{"compound": "tetragonal AsBa₄BrTe₂", "space_group": "I4/mmm, no. 139", "method": "DFT-r2SCAN", "atomic volume [Å^3/atom]": 42}
{"compound": "NaTiS2", "space_group": "P-3m1", "system": "at 5 GPa", "method": "AM05", "atomic volume [Å^3/atom]": 17, "observed": "NaTiS2 (R-3m) at ambient pressure: volume = 17.87 Å³/atom (diffraction)"}
{"compound": "monoclinic CoN₂O₈Sr₂", "space_group": "C2/m, no. 12", "system": "under 2 GPa", "method": "PET-OMat-S (machine-learned potential)", "atomic volume [Å^3/atom]": 13}
{"compound": "Pb3Mg3SSe5", "space_group": "P3m1", "method": "DFT-HSE06", "atomic volume [Å^3/atom]": 24}
{"compound": "Pb5CdSeTe5", "space_group": "P3m1", "method": "DFT-HSE06", "atomic volume [Å^3/atom]": 33}
{"compound": "trigonal Bi₂Pb₂Se₅", "space_group": "P-3m1, no. 164", "method": "rev-vdW-DF2", "atomic volume [Å^3/atom]": 29}
{"compound": "trigonal As₄BGa₃", "space_group": "P3m1, no. 156", "method": "DFT-PBEsol", "atomic volume [Å^3/atom]": 20}
{"compound": "orthorhombic Ag₂O₃Si", "space_group": "P2₁2₁2₁, no. 19", "system": "(001) in-plane biaxial strain of +0.75%", "method": "DFT-PBEsol", "atomic volume [Å^3/atom]": 13, "observed": "unstrained Ag2O3Si (P212121): volume = 13.35 Å³/atom (diffraction)"}
{"compound": "triclinic C₄H₆Cl₁₀Si₄", "space_group": "P-1, no. 2", "system": "under 4 GPa", "method": "r²SCAN+D3(BJ)", "atomic volume [Å^3/atom]": 15, "observed": "C4H6Cl10Si4 (P-1) at ambient pressure: volume = 18.94 Å³/atom (293 K, diffraction)"}
{"compound": "tetragonal FePt₃", "space_group": "I4/mmm, no. 139", "method": "DFT-PBEsol", "remark": "not the ground state", "atomic volume [Å^3/atom]": 14, "observed": "FePt3 (Pm-3m): volume = 14.42 Å³/atom (diffraction)"}
{"compound": "trigonal Ag₂P₂Sn", "space_group": "P-3m1, no. 164", "method": "PET-MAD-S 1.6 (machine-learned potential)", "atomic volume [Å^3/atom]": 20}
{"compound": "monoclinic As₂Ga₃P₂Sb", "space_group": "Cm, no. 8", "method": "GFN1-xTB (tight binding)", "atomic volume [Å^3/atom]": 22}
{"compound": "orthorhombic B₂In₂N₃P", "space_group": "Imm2, no. 44", "method": "DFT-r2SCAN", "atomic volume [Å^3/atom]": 13}
{"compound": "orthorhombic B₂Ir₃", "space_group": "Imma, no. 74", "system": "uniaxial strain ε = -1.5% along [001]", "method": "DFT-r2SCAN", "atomic volume [Å^3/atom]": 12}
{"compound": "Cs4Ca2Cl4IBr3", "space_group": "Amm2", "system": "-0.5% uniaxial strain along [010]", "method": "DFT-r2SCAN", "atomic volume [Å^3/atom]": 39}
{"compound": "orthorhombic BaCuO₂", "space_group": "Cmmm, no. 65", "method": "DFT-PBEsol", "atomic volume [Å^3/atom]": 15}